First-principles data

Ti2PtNi (space group P21/m) | r2SCAN meta-GGA | volume: 14.5 Å³/atom
Pb2FeBiO6 (space group Fm-3m) | DFT (PBEsol) (remark: doubtful) | volume: 13.5 Å³/atom
C6H11NO2 (space group P-1), under uniaxial strain of +1.5% in the [010] direction | r²SCAN+D3(BJ) | volume: 7.6 Å³/atom [measured: unstrained C6H11NO2 (P-1): volume 8.07 Å³/atom (293 K, diffraction)]
In2AsAl2P5 (space group I-4m2) | r2SCAN meta-GGA | volume: 22.7 Å³/atom
NbRu4Al3 (space group Cmmm), (100) plane strained biaxially by -1.6% | HSE06 hybrid DFT | volume: 13.4 Å³/atom
MgZnS2 (space group P-4m2) | DFT-LDA | volume: 20.1 Å³/atom
Ruddlesden–Popper Ba3Zr2O7 | DFT (PBEsol) | volume: 15.8 Å³/atom
ScRuC2 (space group P4/nmm) | WC | volume: 11.6 Å³/atom
zircon-type scandium vanadate (space group I41/amd), (110) plane strained biaxially by +1.5% | HSE06 hybrid DFT | volume: 11.9 Å³/atom [measured: unstrained ScVO4 (I41/amd): volume 11.72 Å³/atom (diffraction)]
monoclinic trinickel tetraselenide | DFT-LDA | volume: 15.5 Å³/atom [measured: volume 16.79 Å³/atom (diffraction)]
Nb5RuGe2 (space group P-4m2) | DFT (PBEsol) | volume: 16.0 Å³/atom
Ba2Ag4InPb3 (space group P-4m2) | r2SCAN meta-GGA | volume: 28.2 Å³/atom
Ta4Pd (space group Fmmm) | EAM (force field) (remark: doubtful: it relaxed to a cell whose proportions differ from the given one's by over 8%) | volume: 17.7 Å³/atom
Li7Ag2 (space group P-31m) | BEEF-vdW | volume: 17.8 Å³/atom
In3Al2PSb4 (space group Cm) | HSE06 hybrid DFT | volume: 30.4 Å³/atom
RhNi2Cu2Al5 (space group P4mm) | PET-OMat-S (machine-learned potential) | volume: 12.8 Å³/atom
Co2Cu2Ni (space group P1) | EAM (force field) | volume: 11.3 Å³/atom
CoNi3Se4 (space group P-43m), -1% biaxial strain in the (110) plane | MACE-MPA-0 (machine-learned potential) | volume: 18.6 Å³/atom
Ga2AsBi (space group I-42d), under 1.5 GPa pressure | SOGGA11-X (remark: doubtful: the k-mesh, or the interpolation on it, may be too coarse) | volume: 26.4 Å³/atom
CrWPt6 (space group P-6m2) | HSE06 hybrid DFT | volume: 15.0 Å³/atom
C2I4O2Pt2 (space group C2/c), under 4 GPa pressure | HSE06+D3 | volume: 23.7 Å³/atom
NiAs-type PtSb (space group P63/mmc) | HSE06 hybrid DFT | volume: 20.6 Å³/atom [measured: volume 20.10 Å³/atom (diffraction)]
PNO2F6 (space group C2/m), under 2 GPa pressure | HSE06+D3 | volume: 11.2 Å³/atom
Na2TaVS4 (space group P-6m2) | DFT (PBEsol) | volume: 16.7 Å³/atom
GaPbIO6 (space group P312) | r2SCAN meta-GGA | volume: 13.9 Å³/atom
AuCu3-type ScPd3 | MACE-MPA-0 (machine-learned potential) | volume: 16.4 Å³/atom [measured: volume 15.50 Å³/atom (diffraction)]
CuAg2PCl6 (space group R3) | rev-vdW-DF2 | volume: 31.3 Å³/atom
Ti2SSe3 (space group Pm) | r²SCAN+rVV10 | volume: 21.5 Å³/atom
Li2HgSiSSe3 (space group Cm), Cm order with 67% unlike pairs | r2SCAN meta-GGA | volume: 23.1 Å³/atom
Ta4IrCu3Al4 (space group Amm2), at 10 GPa | PET-MAD-S 1.6 (machine-learned potential) | volume: 13.9 Å³/atom
Pb4CdSe3Te2 (space group R-3m) | PET-OMat-S (machine-learned potential) | volume: 30.7 Å³/atom
BaPb3S4 (space group Cmmm) | AM05 | volume: 27.9 Å³/atom